formula & space group & case & theory & remark & result & measured \\
\hline
AsBiGa₂ & P3m1 & -2% strain applied along the [11̄00] axis & DFT (PBE) & - & average transverse strain 0.503 % & - \\
CNTaZr & P3m1 & +1.2% strain applied along the [11̄00] axis & WC & - & computed electronic band gap 0.00 eV & - \\
cubic ReO3 & Pm-3m & +2% uniaxial strain along [001] & DFT (PBEsol) & - & lowest Γ-point phonon frequency excluding acoustic modes (imaginary reported as negative) 318.6 1/cm & - \\
marshite (CuI) & - & -2.25% equibiaxial strain in (111), other strain components zero & DFT (PBEsol) & - & CBM effective mass 0.15 m₀ & unstrained CuI (γ, zincblende, F-43m): electron mass = 0.3 m_e \\
Pb₂SSe & R3̄m & - & PET-MAD-S 1.6 (machine-learned potential) & - & mean atomic volume 28.1 Å3/atom & - \\
rock-salt InSb & Fm-3m & - & DFT (LDA) & - & mean atomic volume 26.4 Å3/atom & InSb (F-43m): volume = 33.98 Å³/atom (diffraction) \\
TaNbO5 & P2/m & - & GLLB-SC & doubtful & CBM effective mass 2.00 m₀ & - \\
zirconium nitride ZrN & P6₃/mmc & - & DFT (LDA) & - & mean atomic volume 12.1 Å3/atom & ZrN (Fm-3m): volume = 11.99 Å³/atom (diffraction) \\
ilmenite-type O₃SiZn & R3̄ & +1.5% strain applied along the [11̄00] axis & DFT (PBE) & - & mean atomic volume 9.4 Å3/atom & unstrained O3SiZn (C2/c): volume = 11.05 Å³/atom (diffraction) \\
TiSnS4 & P3m1 & - & MACE-MPA-0+D3(BJ) (machine-learned potential) & - & Voigt–Reuss–Hill shear modulus 25.80 GPa; VRH Young's modulus 65.15 GPa; c11 139.7 GPa; c12 39.61 GPa; c13 14.44 GPa; c33 51.88 GPa & - \\
AlB₆N₄P₃ & Cm & - & GFN1-xTB (tight binding) & without LO-TO splitting & highest optical phonon frequency at Γ 1030 1/cm & - \\
potassium iodide KI & Fm3̄m & - & GW (G0W0@LDA) & - & computed smallest direct gap 6.051 eV & band gap = 6.2 eV (rocksalt) \\
MgZnO2 & P3m1 & - & WC & - & CBM effective mass 0.24 m₀ & - \\
O₄SiTi & P6₃mc & - & MACE-MPA-0+D3(BJ) (machine-learned potential) & without LO-TO splitting & highest optical phonon frequency at Γ 1076 1/cm & - \\
tantalum niobium vanadium oxide TaNbV₂O₁₀ & Pm & [010]–[100] shear strain: +3.38% & hybrid DFT (HSE06) & - & computed smallest direct gap 3.284 eV & - \\
Ag2CuSn & Pmm2 & -0.8% biaxial strain in the (001) plane & DFT (PBEsol) & - & maximum distance from Sn to its first-shell neighbors 2.999 Å; strain along the (001) plane normal 1.127 % & - \\